{"compound": "YNiCuZn", "space_group": "R3m, No. 160", "method": "DFT (LDA)", "V/N [A^3/atom]": 16}
{"compound": "Sr₃Ca₃CoCu₂Al₃", "space_group": "Cm, No. 8", "method": "hybrid DFT (HSE06)", "V/N [A^3/atom]": 31}
{"compound": "Sr2Pt2Al", "space_group": "Immm", "method": "PET-OMat-S (machine-learned potential)", "V/N [A^3/atom]": 24}
{"compound": "Ti₆C₃N₂", "space_group": "C2/m, No. 12", "method": "DFT (r2SCAN)", "V/N [A^3/atom]": 11}
{"compound": "ordered Ga₀.₇₅Al₀.₂₅As₀.₂₅Sb₀.₅P₀.₂₅", "space_group": "Pm, No. 6", "method": "PET-OMAD-S (machine-learned potential)", "V/N [A^3/atom]": 25}
{"compound": "Rb₂AgF₃", "space_group": "Immm, No. 71", "method": "PET-MAD-S 1.6 (machine-learned potential)", "V/N [A^3/atom]": 19}
{"compound": "Rb₂N₂F", "space_group": "C2/m, No. 12", "method": "DFT-PBEsol", "V/N [A^3/atom]": 21}
{"compound": "Cu2SiSe3", "space_group": "Imm2", "method": "DFT-PBEsol", "V/N [A^3/atom]": 20}
{"compound": "Gd2Si2O7", "space_group": "C2/m", "method": "DFT (r2SCAN)", "V/N [A^3/atom]": 13, "experiment": "Gd2Si2O7 (P-1): volume 12.29 Å³/atom (diffraction)"}
{"compound": "zinc aluminate spinel", "system": "(110) in-plane biaxial strain of -1%", "method": "optB88-vdW", "V/N [A^3/atom]": 10, "experiment": "unstrained ZnAl2O4 (Fd-3m): volume 9.44 Å³/atom (diffraction)"}
{"compound": "CaPbTe₂", "space_group": "Cmmm, No. 65", "method": "r2SCAN-L", "V/N [A^3/atom]": 34}
{"compound": "B₅P₂AsBi₂", "space_group": "C2, No. 5", "method": "DFT-PBEsol", "V/N [A^3/atom]": 15}
{"compound": "HfNbRuCu", "space_group": "Pmmm, No. 47", "method": "DFT (r2SCAN)", "V/N [A^3/atom]": 16}
{"compound": "BaZnAl₃", "space_group": "I4mm, No. 107", "method": "DFT-PBEsol", "V/N [A^3/atom]": 22}
{"compound": "CSe2", "space_group": "Cmce", "system": "at 4.5 GPa", "method": "rVV10", "V/N [A^3/atom]": 22}
{"compound": "AgTeF₆", "space_group": "Fm3̄m, No. 225", "method": "DFT (LDA)", "V/N [A^3/atom]": 19}
{"compound": "ZnInGaTeS₃", "space_group": "P1, No. 1", "method": "r2SCAN+D3(BJ)", "V/N [A^3/atom]": 24}
{"compound": "Al3NAs2", "space_group": "I-4m2", "system": "+4.5% biaxial strain in the (001) plane", "method": "PET-MAD-S 1.6+D3(BJ) (machine-learned potential)", "V/N [A^3/atom]": 18}
{"compound": "Cs3GaF6", "space_group": "P-1", "method": "PET-MAD-S 1.6+D3(BJ) (machine-learned potential)", "V/N [A^3/atom]": 20, "experiment": "Cs3GaF6 (Fm-3m): volume 21.08 Å³/atom (diffraction)"}
{"compound": "AlW4", "space_group": "I4/m", "method": "PET-MAD-S 1.6 (machine-learned potential)", "V/N [A^3/atom]": 16}
{"compound": "Hf₂TaAlC₄", "space_group": "Pmmm, No. 47", "method": "DFT (r2SCAN)", "V/N [A^3/atom]": 12}
{"compound": "Nb₄VCN₄", "space_group": "P6̄m2, No. 187", "method": "hybrid DFT (HSE06)", "V/N [A^3/atom]": 10}
{"compound": "CdSnSe2", "space_group": "P4/mmm", "method": "PET-OMat-S (machine-learned potential)", "V/N [A^3/atom]": 26}
{"compound": "K₂AuCuSe₂", "space_group": "C2/m, No. 12", "method": "DFT-PBEsol", "V/N [A^3/atom]": 31}